Calculated properties

Q: What does DFT-LDA give for TaN (space group Fm-3m) (in the ZrN lattice)?
A: The elastic stiffness constant C44 is 38.27 GPa, the Hill-averaged Poisson ratio is 0.343, the longitudinal sound velocity v_l (polycrystalline) is 4.548 km/s, the polycrystalline shear wave velocity is 2.226 km/s and the Debye temperature Θ_D from the average sound velocity is 328.4 K.

Task: estimate the GFN1-xTB (tight binding) result for SnPb3Se4 (space group P4/mmm).
Answer: elastic stiffness constant C44 17.53 GPa, Hill-averaged Poisson ratio 0.289, longitudinal sound velocity v_l (polycrystalline) 4.305 km/s, polycrystalline shear wave velocity 2.347 km/s and Debye temperature Θ_D from the average sound velocity 266.5 K

Q: What does SevenNet-0 (machine-learned potential) give for ordered MgS0.8Se0.2 (space group I4/mmm)?
A: The elastic stiffness constant C44 is 41.38 GPa, the Hill-averaged Poisson ratio is 0.289, the longitudinal sound velocity v_l (polycrystalline) is 6.266 km/s, the polycrystalline shear wave velocity is 3.416 km/s and the Debye temperature Θ_D from the average sound velocity is 428.9 K.

Task: estimate the DFT (PBE) result for 4H-Ge (space group P63/mmc) (started as P63/mmc).
Answer: elastic stiffness constant C44 36.37 GPa, Hill-averaged Poisson ratio 0.216, hardness (Vickers, empirical estimate) 6.378 GPa, longitudinal sound velocity v_l (polycrystalline) 4.814 km/s, polycrystalline shear wave velocity 2.898 km/s and Debye temperature Θ_D from the average sound velocity 330.9 K
In experiments on Ge (Fd-3m), the Poisson's ratio is 0.278 (close to -s12/s11, cube-axis value), the Knoop hardness is 7.65 GPa, the longitudinal speed of sound is 5400 m/s, or 5.4 km/s (low frequency), the transverse speed of sound is 3.1 km/s (293 K) and the Debye temperature is 362 K (value at 0 K).